Calculated properties

We ran r2SCAN+rVV10 on monoclinic Ba$_{2}$CaLaSb$_{3}$ [Cc] and found that its E$_{form}$ is -1.3 eV/atom.
When orthorhombic BaGe$_{4}$Si$_{2}$ [Cmcm] is calculated with r2SCAN+rVV10, the atomic volume is 22 Å³ per atom.
We ran PBEsol, with the gap widened to HSE06's on BeICl [P42/nmc] (carriers: holes) and found that its high-frequency dielectric constant with the band gap corrected to the HSE06 value is 3.4 and its ε$_{static}$ (E$_{g}$ widened to the HSE06 value) is 4.7.
We ran PBEsol on Hf2AuC [P63/mmc] and found that its electron-phonon resistivity at 300 K along the direction of highest conductivity is 30.38 micro-ohm cm, its maximum-to-minimum directional resistivity ratio is 1.92, its Ziman resistivity ρ$_{e}$-ph at T = 77 K is 6.90 micro-ohm cm, its temperature coefficient of the phonon-limited resistivity at 300 K is 0.37 % per K, its Drude relaxation time at 300 K is 6.6 fs and its PBEsol plasma energy is 4.51 eV.
When orthorhombic SrPb$_{2}$F$_{6}$ [Immm] is calculated with HSE06, the E$_{form}$ is -3.0 eV/atom.
When NbNaTe2 [P63/mmc] (gap: HSE06, wavelength: 1064, thickness: 500) is calculated with r2SCAN+rVV10 with independent particles and HSE06's gap, at 1064 nm, the refractive index n at 1064 nm (below the direct band gap) is 4.76 and the Δn at 1064 nm (for hν < direct E$_{g}$) is 2.177.
We ran r2SCAN+rVV10 on KNaNb2O6 [R3] (remark: without LO-TO splitting) and found that its highest phonon wavenumber at q = 0 (without LO–TO splitting) is 927 cm-1.
Experimentally, Nb2CS2 (R-3m) has a volume of 15.76 Å³/atom (diffraction). We ran r²SCAN on 3R-Nb$_{2}$CS$_{2}$ and found that its atomic volume is 17 Å³ per atom.